DFT-PBEsol run on trigonal Ir2CoAl intermetallic [#156] finished: C12 = 163.3 GPa, C13 = 140.2 GPa, C33 = 475.4 GPa, C44 = 106.8 GPa, maximum site-projected spin moment = 1.052 μ_B, VRH Poisson's ratio = 0.275
DFT-PBEsol run on tetragonal MgNbCo2 intermetallic [#123] finished: C12 = 139.6 GPa, C13 = 79.10 GPa, C33 = 142.0 GPa, C44 = 62.62 GPa, maximum site-projected spin moment = 0.337 μ_B, VRH Poisson's ratio = 0.295
DFT-PBEsol run on cubic NbMnFeAl intermetallic [#216] finished: C12 = 148.0 GPa, C44 = 122.0 GPa, maximum site-projected spin moment = 0.675 μ_B, VRH Poisson's ratio = 0.276, v_L (polycrystal) = 6.998 km s⁻¹, polycrystalline transverse sound velocity = 3.891 km s⁻¹
DFT-PBEsol run on Fe2NiGa [F-43m] finished: C12 = 182.7 GPa, C44 = 138.7 GPa, maximum site-projected spin moment = 2.623 μ_B, VRH Poisson's ratio = 0.339
DFT-PBEsol run on CoPt2Pd [R-3m] finished: C12 = 179.2 GPa, C13 = 154.4 GPa, C33 = 403.4 GPa, C44 = 76.70 GPa, maximum site-projected spin moment = 2.022 μ_B, VRH Poisson's ratio = 0.322
DFT-PBEsol run on tetragonal CoNi3 intermetallic [#123] finished: C12 = 89.32 GPa, C13 = 178.6 GPa, C33 = 333.6 GPa, C44 = 157.8 GPa, maximum site-projected spin moment = 1.688 μ_B, VRH Poisson's ratio = 0.284 [experiment: CoNi3 (alloy, Fm-3m): ordered moment 1.9 μB (for Co, neutron diffuse scattering)]
DFT-PBEsol run on ZrMnPt2 [I4/mmm] finished: C12 = 149.1 GPa, C13 = 158.1 GPa, C33 = 336.1 GPa, C44 = 104.0 GPa, maximum site-projected spin moment = 3.384 μ_B, VRH Poisson's ratio = 0.314
DFT-PBEsol run on VRuCoGa [F-43m] finished: C12 = 219.2 GPa, C44 = 112.6 GPa, maximum site-projected spin moment = 0.678 μ_B, VRH Poisson's ratio = 0.374, v_L (polycrystal) = 5.885 km s⁻¹, polycrystalline transverse sound velocity = 2.638 km s⁻¹
DFT-PBEsol run on cubic HfRuFeGa intermetallic [#216] finished: C12 = 154.5 GPa, C44 = 96.54 GPa, maximum site-projected spin moment = 0.805 μ_B, VRH Poisson's ratio = 0.315, v_L (polycrystal) = 5.152 km s⁻¹, polycrystalline transverse sound velocity = 2.679 km s⁻¹
DFT-PBEsol run on Co3Cu [R-3m] finished: C12 = 166.2 GPa, C13 = 115.0 GPa, C33 = 392.8 GPa, C44 = 84.41 GPa, maximum site-projected spin moment = 1.669 μ_B, VRH Poisson's ratio = 0.307
DFT-r2SCAN run on tetragonal Hf2FeCu intermetallic [#123] finished: C12 = 99.87 GPa, C13 = 105.0 GPa, C33 = 204.3 GPa, C44 = 44.33 GPa, maximum site-projected spin moment = 1.598 μ_B, VRH Poisson's ratio = 0.344
DFT-PBEsol run on cubic MnRuNiGa intermetallic [#216] finished: C12 = 177.4 GPa, C44 = 122.3 GPa, maximum site-projected spin moment = 3.139 μ_B, VRH Poisson's ratio = 0.322, v_L (polycrystal) = 5.843 km s⁻¹, polycrystalline transverse sound velocity = 2.994 km s⁻¹